When GeSi5N8 in Pm (under biaxial strain of -4.5% in the (001) plane, other dimensions fixed) is calculated with GLLB-SC, the theoretical smallest direct gap is 6.938 eV.

When Ga3NO3 in R-3m (uniaxially strained by +1% along [11-20]) is calculated with CHGNet 0.3.0 (machine-learned potential), the volume is 10.7 Å³/atom.

We ran r2SCAN on SnPbGe2 in P-4m2 (-1.5% biaxial strain in the (110) plane) (remark: doubtful) and found that its density of states within about 0.2 eV of the Fermi level is 0.069 states/eV per atom.

We ran PBEsol on BaAl2SnO6 in I-42m and found that its formation energy is -2.49 eV/atom.

When PbSi5C6 in P31m is calculated with PBE, the elastic Debye temperature is 802.8 K.

When Ge2BiInTe5 in R3m is calculated with r2SCAN+rVV10, the density of states within about 0.2 eV of the Fermi level is 0.229 states/eV per atom.

We ran PBE on ScFeGe in P-62m (uniaxially strained by -1.6% along [0001]) and found that its magnetic moment is 0.58 μB/atom.

When NiCo2Te4 in Fd-3m is calculated with r2SCAN, the formation energy is -0.21 eV/atom.

When Pb5S3Te2 in R-3m is calculated with PBE, the electron effective mass is 0.14 m_e.

We ran PBEsol on In2GaAlO6 in R3 (under biaxial strain of +3% in the (0001) plane, other dimensions fixed) and found that its energy relative to the unstrained cell is 26.45 meV/atom, its mean in-plane stress, positive in tension is 12.92 GPa and its hole mass (harmonic mean over directions) is 2.551 m_e.

When Ga5As4Sb in R3m (ε = +2.4% along [0001], all other strain components zero) is calculated with PBEsol, the mean distance to the nearest neighbour is 2.497 Å, the shortest distance from Sb to its first shell of neighbours is 2.576 Å and the longest distance from Sb to its first shell of neighbours is 2.688 Å.

We ran PBEsol on ZnTe (zinc telluride) in R3m and found that its density is 5.726 g/cm³, its mean distance to the nearest neighbour is 2.627 Å, its lattice constant a is 4.290 Å, its lattice constant c is 63.20 Å and its mean distance from the Te site to its 4 nearest neighbours is 2.629 Å. Experiment gives ZnTe (F-43m) a density of 5.636 g/cm³ (300 K).

When TaWS2Se2 in P-6m2 is calculated with rev-vdW-DF2, the formation energy is -0.87 eV/atom.

We ran PBE on GaTiTaO6 in P42nm and found that its electron effective mass is 1.03 m_e.

When Li9P2N in R-3m (+1.5% biaxial strain in the (10-10) plane) is calculated with PBEsol, the lattice constant c is 13.49 Å, the density is 1.147 g/cm³, the mean distance to the nearest neighbour is 2.197 Å, the shortest distance from Li to its first shell of neighbours is 1.922 Å, the longest distance from Li to its first shell of neighbours is 2.677 Å and the strain normal to the (10-10) plane is -0.340 %.

When ZrTaGe2 in Pmm2 (uniaxially strained by -1.6% along [010]) is calculated with r2SCAN, the density of states within about 0.2 eV of the Fermi level is 0.438 states/eV per atom.

When Rb2AgBiCl6 (rubidium silver bismuth chloride) in Fm-3m is calculated with PBE0@PBE, the theoretical band gap is 3.55 eV.

When SnF2Br2 in Cmmm (+1.2% biaxial strain in the (010) plane) is calculated with LDA (remark: doubtful), the hole mass (harmonic mean over directions) is 1.754 m_e.

We ran PBE on TaNb3As2N2 in Pmm2 and found that its theoretical band gap is 0.00 eV.

We ran PET-MAD-S 1.6 (machine-learned potential) on HfMoN2 in P-6m2 and found that its volume is 12.6 Å³/atom.

We ran TPSS on ScTaCO in P-6m2 (remark: doubtful: it includes the strain energy of another functional's geometry) and found that its formation energy is -1.56 eV/atom.

When InBr (indium(I) bromide) in Cmcm is calculated with PET-MAD-S 1.6 (machine-learned potential), the volume is 32.5 Å³/atom. Experiment gives it a volume of 32.67 Å³/atom (diffraction).

When Mg3SnGe2Si2N8 in P1 is calculated with PET-OMat-S (machine-learned potential), the volume is 12.2 Å³/atom.

We ran PBE on Cr2MnAs3 in P-3m1 and found that its theoretical band gap is 0.00 eV.

We ran r2SCAN on Ti3V2N5 in R-3m (+1% uniaxial strain along [0001]) and found that its lattice constant a is 2.957 Å, its lattice constant c is 36.49 Å, its density is 5.688 g/cm³, its mean distance to the nearest neighbour is 2.091 Å, its shortest distance from N to its first shell of neighbours is 2.081 Å and its longest distance from N to its first shell of neighbours is 2.121 Å.

We ran PBEsol on LiScTe2 in R-3m and found that its theoretical smallest direct gap is 1.096 eV.

When MgEu4Pt in F-43m is calculated with PBE+U, the formation energy is -0.41 eV/atom.

When In2Ga3AlP6 in Cm is calculated with PBEsol, the electron effective mass is 0.17 m_e.

We ran PBEsol on GeSiO4 in P21 ((001) biaxial strain, ε = -1.6%) and found that its longest distance from Ge to its first shell of neighbours is 1.755 Å and its strain normal to the (001) plane is 0.164 %.

We ran LDA on Cd3Mg4O7 in Imm2 and found that its electron effective mass is 0.23 m_e.

We ran PBE on ScGaAl2N4 in P3m1 and found that its electron effective mass is 0.26 m_e.

We ran rSCAN on Ni6InAs in P4/mmm (remark: doubtful: it includes the strain energy of another functional's geometry) and found that its formation energy is -0.12 eV/atom.